First-principles data

Compound; Symmetry; Case; Theory; Volume [Å³/atom]; measured
Hg4STe3; Cm, monoclinic; -; Stillinger-Weber (force field); 31; -
W6PtGa; Pm-3, cubic; -; HSE06; 15; -
HfZrCTe; P63mc, hexagonal; -; r²SCAN+SOC; 18; -
ScInSe2; P63/mmc, hexagonal; (0001) biaxial strain, ε = +1%; HSE06; 26; -
YSeF (yttrium fluoroselenide); P-6m2, hexagonal; -; WC; 18; YSeF (Pnma): volume = 21.28 Å³/atom (diffraction)
In2SbBi; I-42d, tetragonal; -; LDA; 35; -
CaSnF6; P312; at 4 GPa; PET-OMat-S (machine-learned potential); 14; -
TlAlPAs; P3m1, trigonal; -; WC; 25; -